formula, space group, system, theory, result, experimental value
Pt₆Cu₃AlIn₂, No. 12, -, PBEsol, formation energy -0.47 eV per atom, -
CrCoPt2, P4/mmm, +1.5% biaxial strain in the (001) plane, MACE-MPA-0 (machine-learned potential), volume 14.2 Å³ per atom, unstrained CrCoPt2 (P4/mmm): volume = 13.66 Å³/atom (diffraction)
NaLaZr2O6, Pmn21, -, r2SCAN, calculated band gap 4.23 eV, -
K4AuI2Cl, P-1, -, r2SCAN, volume 39.6 Å³ per atom, -
AgCuBi, No. 139, uniaxially strained by -1.2% along [100], PBEsol, "density of states within about 0.2 eV of the Fermi level 0.407 states/eV per atom; energy relative to the unstrained cell 0.541 meV/atom; uniaxial stress, positive in tension -0.797 GPa", -
TaWNb₂Si₄Sb₄, No. 107, -, SG4, volume 17.6 Å³ per atom, -
beta-silver gallium oxide, -, biaxially strained by -1% in the (100) plane, r2SCAN, "median energy of the optical transitions 6.781 eV; energy relative to the unstrained cell 0.628 meV/atom; mean in-plane stress, positive in tension -0.628 GPa", -
ScSb3Se4Te2, Cm, "-3% uniaxial strain along [010], other dimensions held", revPBE0, calculated smallest direct gap 1.811 eV, -
ordered Rb₀.₅Li₁.₅S, No. 12, -, r2SCAN, formation energy -1.43 eV per atom, -
HfCo₃B₂, No. 191, -, r2SCAN, density 10.40 g/cm³; mean distance to the nearest neighbour 2.169 Å; lattice constant a 4.793 Å; lattice constant c 3.024 Å; mean distance from the Hf site to its 20 nearest neighbours 2.833 Å, "a = 4.84, c = 3.036 Å (diffraction)"
GeSi₂, No. 156, -, LDA, calculated band gap 0.49 eV, -
Y₄HfRh₅, No. 123, uniaxially strained by +0.5% along [001], PBEsol, density of states within about 0.2 eV of the Fermi level 0.488 states/eV per atom, -
UNi₂B₂C, No. 139, -, r2SCAN, density of states within about 0.4 eV of the Fermi level 0.797 states/eV per atom; largest spin moment on one atom 1.960 μB, -
C₈H₆F₄, No. 2, -, r²SCAN+D3(BJ), formation energy -0.56 eV per atom, -
MgCd2Te3, C2, +4.5% shear strain between [100] and [010], r2SCAN, hole mass (harmonic mean over directions) 0.428 m_e; energy relative to the unstrained cell 3.340 meV/atom; shear stress 0.767 GPa, -
TiCr₅In₂, No. 115, -, HSE06, density of states within about 0.2 eV of the Fermi level 0.419 states/eV per atom, -